Mg2PdP in Fm-3m was studied in r²SCAN, where its energy of formation equals -0.42 eV per atom.
Within r²SCAN, NaTlSe2 in I4_1/amd, No. 141 is found to have a density of 6.17 g/cm³, an energy above competing phases of 29 meV/atom and a cohesive energy of 2.71 eV/atom.
Within GGA-PBEsol, Zr4C3N in Pm-3m is found to have a phonon-limited resistivity at 300 K along the best direction of 16.69 μΩ cm, a ratio of the highest to the lowest resistivity by direction of 1.00, a phonon-limited resistivity at 77 K by Ziman's formula of 0.98 μΩ cm, a rise of the phonon-limited resistivity with temperature at 300 K of 0.50 % per K, a Drude lifetime of the electrons at 300 K of 13.6 fs and a plasma energy in PBEsol of 4.64 eV.
NaNb2O4Br3 in Cmm2, No. 35 was studied in r²SCAN, where its net moment equals 0.00 μB per atom.
BaGaH5 in F-43m, No. 216 was studied in HSE, where its calculated band gap equals 3.59 eV.
alpha-dibismuth tritelluride (temperature: 300) was studied in Boltzmann equation in PET-MAD (on a structure that the potential relaxed and DFT didn't), where its mean lattice thermal conductivity at 300 K by the Boltzmann equation in a learned potential equals 1.50 W/(m K), its lattice thermal conductivity in its best direction at 300 K by the Boltzmann equation in a learned potential equals 2.00 W/(m K), its lattice thermal conductivity in its worst direction at 300 K by the Boltzmann equation in a learned potential equals 0.40 W/(m K), its ratio of the best direction's lattice thermal conductivity to the worst's at 300 K by the Boltzmann equation in a learned potential equals 4.58, its mean lattice thermal conductivity with one isotope of each element at 300 K by the Boltzmann equation in a learned potential equals 1.50 W/(m K) and its mean width of the phonons, as a share of their frequency, at 300 K by the Boltzmann equation in a learned potential equals 2.6 %. Experiment gives it a thermal conductivity of 1.5 W/(m K) (298 K, approximate).
Within HSE, diniobium pentoxide in Pbam, No. 55 is found to have a volume of 12.2 Å³ per atom. Experimentally, Nb2O5 (C2/c) has a volume of 11.91 Å³/atom (diffraction).
Within r²SCAN+rVV10, HfSnS3 in R-3, No. 148 is found to have a density-of-states mass of the electrons of 2.28 mₑ, an electron mass in the lightest direction of 0.45 mₑ, an electron mass in the heaviest direction of 0.74 mₑ, an electrons' distance to the next band at their edge of 0.54 eV, a density-of-states mass of the holes of 0.50 mₑ and a hole mass in the lightest direction of 0.48 mₑ.
Within r²SCAN+rVV10, RbCu4Se3 in Cmcm, No. 63 is found to have a volume of 21.0 Å³ per atom.
LiAs3O4Cl2 in Cc, No. 9 was studied in r²SCAN+rVV10, where its energy of formation equals -1.38 eV per atom.
Within r²SCAN, Ca3AsN in Pnma is found to have a net moment of 0.00 μB per atom.
HgInSbTe in R3m, No. 160 was studied in PET-OMAD, Reuss's bound at 300 K, on a structure that the potential relaxed and DFT didn't, where its Reuss bulk modulus at 300 K by a learned potential equals 40.2 GPa.